{"compound": "Pd8SnGe", "space_group": "C2/m", "method": "rev-vdW-DF2", "remark": "doubtful: it includes the strain energy of another functional's geometry", "enthalpy of formation [eV per atom]": -0.2}
{"compound": "sodium metagallate", "space_group": "#166", "method": "GGA-PBEsol", "remark": "without LO-TO splitting", "highest phonon wavenumber at q = 0 (without LO–TO splitting) [cm^-1]": 552}
{"compound": "zirconium oxide", "space_group": "#62", "method": "rigid-ion Morse (force field)", "remark": "doubtful: it relaxed to a cell whose proportions differ from the given one's by over 8%", "atomic volume [Å^3/atom]": 11, "expt.": "ZrO2 (P21/c): volume 11.72 Å³/atom (diffraction)"}
{"compound": "CuBTeSe", "space_group": "Cc", "method": "GGA-PBEsol", "remark": "doubtful", "mean electronic dielectric constant ε∞": 11.35, "polarization-averaged long-wavelength refractive index": 3.368}
{"compound": "MgZrRhAl", "space_group": "#216", "method": "WC", "directionally averaged hole effective mass (harmonic mean) [m0]": 0.826}
{"compound": "SrCa4CdS6", "space_group": "#12", "method": "HSE06", "enthalpy of formation [eV per atom]": -2.0}
{"compound": "Pt3Ni2Au", "space_group": "#123", "system": "at p = 10 GPa", "method": "r²SCAN", "remark": "doubtful", "atomic volume [Å^3/atom]": 14}
{"compound": "Ag2GaBO4", "space_group": "I-4", "method": "HSE06", "atomic volume [Å^3/atom]": 11}
{"compound": "CaAgBi", "space_group": "#186", "method": "GGA-PBEsol", "atomic volume [Å^3/atom]": 26}
{"compound": "In3AlAs2P2", "space_group": "P3m1", "method": "HSE12+SOC", "calculated band gap [eV]": 1.4}
{"compound": "Hf2CuB2", "space_group": "#65", "method": "LDA", "near-Fermi-level density of states (DOS, window half-width ≈ 0.2 eV) [states/eV per atom]": 0.393}
{"compound": "KLi2As", "space_group": "#160", "method": "MS0", "atomic volume [Å^3/atom]": 25}
{"compound": "Pt2AgAu", "space_group": "#10", "system": "+2% biaxial strain in (001), no Poisson relaxation", "method": "PET-MAD-S 1.6 (machine-learned potential)", "E_strained − E_unstrained [meV atom⁻¹]": 16.45, "half-trace of the in-plane stress tensor (compression negative) [GPa]": 7.588}
{"compound": "AlLaSn", "space_group": "P4/nmm", "method": "MACE-MPA-0 (machine-learned potential)", "atomic volume [Å^3/atom]": 27}
{"compound": "Nb5W", "space_group": "C2/m", "method": "GGA-PBEsol", "average nearest-neighbor distance ⟨dNN⟩ [angstrom]": 2.789, "unit-cell parameter a [angstrom]": 10.30, "lattice parameter b [angstrom]": 3.237, "cell length c [angstrom]": 6.506, "β (conventional cell) [degrees]": 108.6, "mean distance between the niobium site and the 14 closest atoms [angstrom]": 3.003}
{"compound": "CrTiWN3", "space_group": "#156", "method": "PET-OMat-S (machine-learned potential)", "enthalpy of formation [eV per atom]": -0.8}
{"compound": "LaPt3", "space_group": "Pm-3m", "system": "on the lattice of LaSn3", "method": "HSE06", "calculated band gap [eV]": 0.0}
{"compound": "LaBiO2Se", "space_group": "#11", "system": "-1.5% uniaxial strain parallel to [001]", "method": "GGA-PBEsol", "atomic volume [Å^3/atom]": 21}
{"compound": "InSnF5", "space_group": "Immm", "method": "r²SCAN", "atomic volume [Å^3/atom]": 21}
{"compound": "ZnIn2SeS3", "space_group": "Cm", "method": "GGA-PBEsol", "isotropic aggregate VS [km/s]": 2.090, "θD^el [K]": 238.9}
{"compound": "Pd5Pb", "space_group": "R32", "method": "HSE06", "K0 [GPa]": 152}
{"compound": "AgCu2AlS4", "space_group": "I-42m", "method": "GGA-PBEsol", "enthalpy of formation [eV per atom]": -0.5}
{"compound": "YZr2Rh2Pt", "space_group": "#139", "method": "PET-MAD-S 1.6 (machine-learned potential)", "enthalpy of formation [eV per atom]": -1.0}
{"compound": "ordered SrCuGe0.5Si0.5", "space_group": "#99", "method": "GGA-PBEsol", "atomic volume [Å^3/atom]": 21}
{"compound": "Ti2PtAu", "space_group": "P4/mmm", "system": "on the lattice of Ti2PtPd", "method": "HISS", "magnetic moment [μB per atom]": 0.5}
{"compound": "BaLaAuGa", "space_group": "#216", "method": "PET-OMat-S (machine-learned potential)", "enthalpy of formation [eV per atom]": -0.5}
{"compound": "SrH2CdO2Cl2", "space_group": "#156", "method": "rev-vdW-DF2", "remark": "doubtful", "directionally averaged hole effective mass (harmonic mean) [m0]": 2.755}
{"compound": "WTiS3Te", "space_group": "P3m1", "method": "HSE06+D3(BJ)", "near-Fermi-level density of states (DOS, window half-width ≈ 0.2 eV) [states/eV per atom]": 0.212, "spin polarisation near the Fermi level [%]": 52.79, "G_VRH [GPa]": 35.12, "Young's modulus (Voigt–Reuss–Hill average) [GPa]": 89.39, "single-crystal elastic constant C11 [GPa]": 188.2, "single-crystal elastic constant C12 [GPa]": 66.58}
{"compound": "LaInSi", "space_group": "#47", "method": "GGA-PBEsol", "enthalpy of formation [eV per atom]": -0.6}
{"compound": "A15 Ta3Au", "system": "+1% biaxial strain in (001), no Poisson relaxation", "method": "r²SCAN", "near-Fermi-level density of states (DOS, window half-width ≈ 0.2 eV) [states/eV per atom]": 1.383, "E_strained − E_unstrained [meV atom⁻¹]": 5.512, "half-trace of the in-plane stress tensor (compression negative) [GPa]": 4.994}
{"compound": "Ir8CoRu", "space_group": "#83", "method": "vdW-DF-cx", "remark": "doubtful: it includes the strain energy of another functional's geometry", "mixing energy relative to Ir4Co and Ir4Ru in the I4/m structure [meV atom⁻¹]": 4.144}
{"compound": "wurtzite InN", "space_group": "P63mc", "method": "PBEsol on HSE06 bands + SOC", "300 K electron mobility averaged over x, y and z [cm² V⁻¹ s⁻¹]": 6134, "electron mobility in the ab plane at 300 K [cm² V⁻¹ s⁻¹]": 6277, "mobility of electrons parallel to the c axis at T = 300 K [cm² V⁻¹ s⁻¹]": 5847, "μh (300 K, directional average) [cm² V⁻¹ s⁻¹]": 55.05, "hole mobility in the ab plane at 300 K [cm² V⁻¹ s⁻¹]": 58.30, "hole mobility μh along [001] at 300 K [cm² V⁻¹ s⁻¹]": 48.57, "expt.": "electron mobility 3100 cm²/(V s) (300 K), electron mobility 3100 cm²/(V s) (300 K, Hall mobility, relatively pure samples), hole mobility 30 cm²/(V s) (wurtzite, 300 K)"}